## Sn2C3Si3 in Cm
GGA-PBEsol results
average DOS within approximately ±0.2 eV of the Fermi level: 0.174 states/eV per atom

## ScSbSe3, sheet
GGA-PBEsol results
ΔEf: -0.94 eV atom⁻¹

## W2MoS6, sheet, +4.8% uniaxial strain along a shortest lattice vector
GGA-PBE results
ionisation energy: 5.72 eV

## Cd₂ZnTe₃ in No. 156
r²SCAN results
atomic volume: 32.7 A^3/atom

## ZrNbO₄ in No. 115
PET-OMat-S (machine-learned potential) results
atomic volume: 11.3 A^3/atom

## Li₂TaNbO₆ in No. 123
r2SCAN+rVV10 results
calculated minimum direct band gap: 2.522 eV

## Pb₅HgS₆ in No. 187
HSE06@PBE results
calculated bandgap: 0.63 eV

## Rb₆OBr₄ in No. 167
r²SCAN results
lattice constant a: 13.08 Å
c-axis length: 16.61 Å
density: 3.436 g/cm3
average distance from each atom to its closest neighbor: 3.006 Å
measured: a = 13.078, c = 16.466 Å (diffraction)